YGaAlN3 [P21] by MACE-MPA-0+D3(BJ) (machine-learned potential) -> volume 12.7 A^3/atom
CoFeCaAs2 (100) surface [I-4m2], 5.8 Å film by DFT-PBE (remark: doubtful: the cell's symmetry or starting geometry may have kept it from a lower structure) -> surface formation energy 1.36 J m-2
Hf3Zr3N4O6 [Cm], neutral O vacancy (site 2 of 6), 32-atom cell by DFT-r2SCAN -> mean outward displacement of first-shell atoms from the defect site 0.011 Å, maximum host-atom displacement 0.070 Å
Al2GaN3 (100) surface [Cmc21], 4.7 Å film by DFT-PBEsol -> calculated direct band gap 1.825 eV [experiment: Al2GaN3 (alloy, P63mc): band gap 4.87 eV (film, optical transmittance and reflectance)]